DFT results

## CsBe2BO3F2 [R32]
HSE06@PBE results
calculated electronic band gap: 7.9 eV
expt.: optical gap = 8.23 eV (UV absorption edge)

## ZrMoN$_2$ [P$\bar{6}$m2]
r²SCAN results
formation enthalpy: -1.0 eV per atom

## Au2In6Sn [P-3m1], P-3m1 order with 17% unlike pairs
r²SCAN results
total energy with respect to the P$\bar{3}$m1 configuration with 33% unlike-atom pairs: -4.209 meV atom⁻¹

## fcc Cu
r²SCAN results
elastic tensor component C$_{44}$: 90.09 GPa
expt.: C44 = 75.3 GPa (fcc, single crystal, 298 K)

## PbFI, two-dimensional crystal, biaxial in-plane strain ε = -0.75%
HSE results
calculated electronic band gap: 3.2 eV

## Ni$_2$SbVO$_6$ [R3]
PBE+U results
formation enthalpy: -1.8 eV per atom

## Ta$_5$NbV$_2$C$_8$ [P2/m], uniaxial [100] strain of +1%
r²SCAN results
longest Nb–X distance (X = first-shell neighbor): 2.223 Å
strain averaged over the two transverse directions: -0.213 %

## InAlS$_3$ [R$\bar{3}$c]
GGA-PBEsol results
atomic volume: 19 Å3/atom

## HfPtS$_4$ [P2/m], in the HfPtSe$_4$ lattice
rev-vdW-DF2 results
average nearest-neighbor distance ⟨d$_{NN}$⟩: 2.476 Å
S-site bond length averaged over the 3 nearest neighbours: 2.518 Å

## Ni2MnTl [Fm-3m]
GGA-PBEsol results
D(E) averaged from about 0.2 eV below to about 0.2 eV above E$_F$: 0.707 states/eV per atom
average v$_F$: 4.534 10⁵ m/s
spin polarization ratio near the Fermi energy: -32.97 %
highest spin moment of any atom: 3.531 μB

## GeSSe, two-dimensional crystal, biaxial in-plane strain ε = +3%
PW91 results
strain energy per atom: 18.64 meV atom⁻¹
average in-plane stress (tensile positive): 2.568 N/m

## Zn2SSe [R-3m]
GGA-PBEsol results
lowest zone-centre optic mode frequency (negative when imaginary): -54.70 cm⁻¹